[SCAN] AlGaMgS3Se (Cm) (remark: doubtful: it includes the strain energy of another functional's geometry): energy relative to the ordered P1 structure = 17.23 meV per atom
[r2SCAN+D3(BJ)] C2H8ClNOPb (P-1) (remark: doubtful): hole conductivity effective mass (directional harmonic mean) = 6.299 m₀
[r2SCAN] intermetallic V2Rh3 (I4/mmm): ρ_calc = 10.05 g/cm³, mean nearest-neighbour distance = 2.582 Å, a-axis length = 2.742 Å, unit cell dimension c = 18.05 Å, average distance from the Rh site to its 12 nearest neighbors = 2.700 Å
[LDA] Np2Pt2Tl (P4/mbm) (remark: not the ground state): computed VBM–CBM gap = 0.00 eV
[LDA] chromium titanium zirconium nitride (CrTi5ZrN7) (R3m): net spin moment = 0.15 μB per atom
[WC] face-centered cubic Rh: density of electronic states g(E) within roughly 0.2 eV on either side of the Fermi level = 1.282 states/eV per atom, mean magnitude of the group velocity on the Fermi surface = 6.231 10⁵ m/s
[OFR2] intermetallic SrPtGa6 (P4/mmm): density of electronic states g(E) within roughly 0.2 eV on either side of the Fermi level = 0.288 states/eV per atom
[GW (G0W0@HSE06)] TaCuLi2Se2S2 (Fmm2): computed lowest direct bandgap = 2.702 eV
[r2SCAN] CuEuSF (P4/nmm) (remark: doubtful: it includes the strain energy of another functional's geometry): ΔHf = -2.27 eV/atom
[PBEsol] HFeOSe (Pm), (010) in-plane biaxial strain of -2%: net spin moment = 0.02 μB per atom
[PBEsol] barium ruthenium bismuth oxide (Ba2RuBiO6) (Fm-3m) (remark: not the ground state): average volume per atom = 15.1 Å³/atom; vs lab value: Ba2RuBiO6 (Cmcm): volume 15.85 Å³/atom (293 K, diffraction)
[LDA] Ge2SeTe (P21/m) (remark: doubtful: the gap is so narrow that the bands may be crossed or inverted): computed VBM–CBM gap = 0.05 eV
[PBEsol] Mn3CdSe2Te2 (R3m) (remark: not the ground state): average volume per atom = 28.2 Å³/atom
[vdW-DF2] AlB2-type CrB2 (P6/mmm), +1% biaxial strain in the (0001) plane: net spin moment = 0.41 μB per atom
[r2SCAN] RuTl2Cl2Br4 (C2/m), (010) biaxial strain, ε∥ = -2.25%, ε⊥ = 0: density of electronic states g(E) within roughly 0.2 eV on either side of the Fermi level = 0.203 states/eV per atom, spin polarisation near the Fermi level = -99.25 %, maximum spin magnetic moment on a single atom = 1.483 μB, energy relative to the unstrained structure = 4.852 meV per atom, average in-plane normal stress (+ tensile, − compressive) = -1.094 GPa
[PBEsol] barium cobalt arsenide (BaCo6As2) (P4/mmm): average volume per atom = 14.8 Å³/atom
[PBEsol] MgP2 (Cmce): bulk modulus = 67 GPa
[HSE06] lithium silver niobium selenide (LiAg2NbSe4) (P-42m): average volume per atom = 30.6 Å³/atom
[r2SCAN-L] Sc4RuNi2Zn (R-3m): density of electronic states g(E) within roughly 0.2 eV on either side of the Fermi level = 0.603 states/eV per atom
[optPBE-vdW] RhNiCu2Al4 (Imma) (remark: doubtful: it includes the strain energy of another functional's geometry): ΔHf = -0.53 eV/atom
[mBEEF] Ti4CoAg (P4/mmm): computed VBM–CBM gap = 0.00 eV
[PBEsol] intermetallic TiPtRu2 (P21/m) (remark: without LO-TO splitting): ω_max(Γ) = 249 1/cm
[MACE-MPA-0 (machine-learned potential)] Cd4Pb4S7Se (P3m1) (remark: without LO-TO splitting): ω_max(Γ) = 271 1/cm
[r2SCAN] scandium aluminum nitride (Sc6AlN7) (I4/mmm), external pressure of 4.5 GPa: volume change = -1.991 %
[HSE06] AlGaSTeSe (P1), (100) biaxial strain, ε∥ = -1.5%, ε⊥ = 0: computed VBM–CBM gap = 2.87 eV
[PET-OMAD-S (machine-learned potential)] intermetallic RhAlCu2 (Pmm2): average volume per atom = 12.7 Å³/atom
[PBEsol] intermetallic Zn3PdGa3Sn2 (P-62m): computed VBM–CBM gap = 0.00 eV
[PBEsol] Ge3Si (C2/m), +0.5% uniaxial strain along [100]: average volume per atom = 22.2 Å³/atom
[LDA] yttrium gallium nitride (YGaN2) (P3m1): computed VBM–CBM gap = 1.44 eV
[PBEsol] francium palladium fluoride (Fr2PdF6) (Fm-3m): effective mass of electrons = 3.51 m₀
[r2SCAN] AlBaBO3F2 (P63/m), external pressure of 12 GPa (remark: doubtful: two programs disagree under PBEsol): hole conductivity effective mass (directional harmonic mean) = 3.709 m₀
[LDA] CuYGeS3 (P21/m): hole conductivity effective mass (directional harmonic mean) = 1.163 m₀